Computed values

Ni₄PtCo₅ (P3m1) | PET-OMat-S (machine-learned potential) | bulk modulus 194 GPa
BiY₄AsO₄ (C2/m), under uniaxial strain of -4.5% in the [010] direction | MACE-MPA-0 (machine-learned potential) | energy relative to the unstrained structure 10.78 meV/atom | uniaxial stress (+ tensile, − compressive) -3.931 GPa
Zn₃Mn (Pm3̄m) | r2SCAN (remark: not the ground state) | net magnetization 0.77 μ_B/atom
PtFe (R3̄m) | PBE | net magnetization 1.58 μ_B/atom; vs measured: PtFe (P4/mmm): saturation moment per atom 1.7 μB (magnetization)
GaAlAsSb (R3m) | PET-OMat-S+D3(BJ) (machine-learned potential) | V/N 25.7 Å³/atom
FeSe (P4/nmm) | rev-vdW-DF2 (remark: not the ground state; doubtful) | N(E) within ~0.2 eV of EF 0.766 states/eV per atom | avg. Fermi velocity vF 2.423 10⁵ m/s
SnGaMnCr₃ (P4mm) | PBEsol | N(E) within ~0.2 eV of EF 0.858 states/eV per atom
SnSSe, 2D sheet | PBE (remark: doubtful) | ionization energy 6.07 eV
AlPN₂, 2D sheet, strained +0.8% along both in-plane axes | HSE06 | theoretical minimum direct energy gap 3.125 eV
VScC₂ (P6₃/mmc) | PBE | highest spin magnetic moment among all atomic sites 0.000 μB
Ti₄C₃N (Pm3̄m) | SevenNet-0 (machine-learned potential) | bulk modulus 272 GPa
Te2MoO9 (P4/mmm), on the lattice of W2MoO9 | r2SCAN | N(E) within ~0.4 eV of EF 0.128 states/eV per atom